According to GGA-PBEsol, ordered BaZr₀.₅Ti₀.₅O₃ in Fm-3m, no. 225 (+1.5% [110] uniaxial strain, lateral dimensions fixed) has a calculated band gap of 2.30 eV. As measured, unstrained BaZr0.5Ti0.5O3 (alloy, Pm-3m) has a band gap of 3.3 eV (diffuse reflectance).

According to AM05, ordered Sc₀.₅Ga₀.₅N in R-3m, no. 166 has a calculated band gap of 1.36 eV.

According to HSEsol, α-manganous sulfide in Fm-3m, no. 225 (pressurized to 6 GPa) (remark: not the ground state) has a calculated band gap of 0.00 eV.

According to DFT-LDA, manganese monoselenide in R-3m, no. 166 (+2% equibiaxial strain in (11-20)) has a mean atomic volume of 18.5 A^3/atom. In the lab, unstrained MnSe (P63mc) shows a volume of 24.70 Å³/atom (diffraction).